{"formula": "ordered Ga0.75Al0.25As0.5Sb0.5", "sg": "R3m", "xc": "MACE-MPA-0 (machine-learned potential)", "lowest optical phonon at the zone centre (negative if imaginary) [cm⁻¹]": 40.75}
{"formula": "C", "case": "sheet, in-plane uniaxial ε = -1%, ⊥ shortest lattice translation", "xc": "GFN1-xTB (tight binding)", "lowest optical phonon at the zone centre (negative if imaginary) [cm⁻¹]": 763.3}
{"formula": "ordered YGa0.75Al0.25N2", "sg": "P3m1", "xc": "PET-OMat-S (machine-learned potential)", "lowest optical phonon at the zone centre (negative if imaginary) [cm⁻¹]": 31.64}
{"formula": "Bi2Mg3", "sg": "P-3m1", "case": "fixed Mg3Sb2 cell", "xc": "PET-MAD-S 1.6 (machine-learned potential)", "lowest optical phonon at the zone centre (negative if imaginary) [cm⁻¹]": 63.69}
{"formula": "PtIr", "sg": "R-3m", "xc": "MACE-MPA-0 (machine-learned potential)", "lowest optical phonon at the zone centre (negative if imaginary) [cm⁻¹]": 88.31}
{"formula": "AlCuNF", "sg": "P3m1", "xc": "BLYP", "lowest optical phonon at the zone centre (negative if imaginary) [cm⁻¹]": -64.86}
{"formula": "Ni3PdSi4", "sg": "Pm", "xc": "GFN1-xTB (tight binding)", "remark": "doubtful: it relaxed to a cell whose proportions differ from the given one's by over 8%", "lowest optical phonon at the zone centre (negative if imaginary) [cm⁻¹]": 70.26}
{"formula": "L10 CuNi", "xc": "PBEsol", "lowest optical phonon at the zone centre (negative if imaginary) [cm⁻¹]": 200.2}
{"formula": "rutile GeO2", "sg": "P4_2/mnm", "case": "biaxially strained by -1% in the (001) plane", "xc": "PBE+D3(BJ)-ATM", "lowest optical phonon at the zone centre (negative if imaginary) [cm⁻¹]": 142.0, "mean electronic relative permittivity": 4.482, "long-wavelength refractive index (mean over directions)": 2.117, "lab value": "unstrained GeO2 (P42/mnm): electronic permittivity 4.1 (in the basal plane); unstrained GeO2 (crystalline, 6-coordinated Ge, P42/mnm): refractive index 2.016 (at 589 nm, mean over crystal directions if anisotropic)"}
{"formula": "ZnMgAsF", "sg": "P-6m2", "xc": "PBEsol", "lowest optical phonon at the zone centre (negative if imaginary) [cm⁻¹]": -130.7}
{"formula": "ZnRhY2", "sg": "P4/mmm", "case": "biaxially strained by +3% in the (001) plane", "xc": "PBE", "lowest optical phonon at the zone centre (negative if imaginary) [cm⁻¹]": 79.27}
{"formula": "InAg7S4", "sg": "C2/m", "xc": "PBEsol", "lowest optical phonon at the zone centre (negative if imaginary) [cm⁻¹]": 25.02}